Formula  Space group  Case  Method  Remark  Result  experimental value
Hf3Nb3TiC7  Cm  neutral C vacancy (site 2 of 7), 42-atom cell  r2SCAN  -  density of states N(E) averaged over approximately E<sub>F</sub> ± 0.4 eV 0.230 states/eV per atom  -
MoPd2  R-3m  (0001) surface, 13.5 Å film  MS-B86bl  -  specific surface energy 1.12 J/m2  -
TaMo3ReS10  Cm, No. 8  2D form, 2L  rVV10  doubtful  electron affinity 4.96 eV  -
tetradymite-type Sb<sub>2</sub>SeTe<sub>2</sub>  No. 166  -  HSE06  -  calculated largest E<sub>g</sub> near the Fermi energy 0.344 eV; calculated gap between the highest occupied and lowest unoccupied levels 0.344 eV  band gap 0.34 eV (296 K, optical transmission)
RhAuCu<sub>2</sub>(1 1 0) slab  No. 123  7.8-Å-thick slab  r2SCAN  -  calculated E<sub>g</sub> 0.00 eV  -
VPd  P4/nmm  (100) surface, 18.3 Å film  PET-OMat-S (machine-learned potential)  -  specific surface energy 1.92 J/m2  -
ordered ScTa<sub>0.5</sub>Nb<sub>0.5</sub>O<sub>4</sub>  No. 3  -  WC  -  calculated largest E<sub>g</sub> near the Fermi energy 3.583 eV; calculated gap between the highest occupied and lowest unoccupied levels 3.583 eV  -
BaLaSi<sub>2</sub>  No. 63  -  r2SCAN+rVV10  -  density of states N(E) averaged over approximately E<sub>F</sub> ± 0.2 eV 0.663 states/eV per atom  -
Zr<sub>3</sub>FeSi<sub>3</sub>  No. 12  -  r2SCAN  -  a-axis lattice constant 9.912 Å; b-axis length 3.862 Å; c-axis length 12.88 Å  -
Fe<sub>2</sub>CoNiPt<sub>2</sub>  No. 38  -  MACE-MPA-0 (machine-learned potential)  -  mixing energy relative to FeCoPt and FeNiPt in the P63/mmc structure -1.287 meV/atom  -
Ga<sub>2</sub>AlAsSb<sub>2</sub>  No. 8  magnesium atom occupying an aluminum lattice site, substituted fraction x = 1/6  r2SCAN  doubtful  energy of substitution 0.39 eV  -
Fe5O8  C2/m  -  r2SCAN+rVV10  -  density of states N(E) averaged over approximately E<sub>F</sub> ± 0.4 eV 0.263 states/eV per atom; spin polarization near the Fermi level -77.13 %; maximum atom-resolved spin moment 4.043 Bohr magnetons  -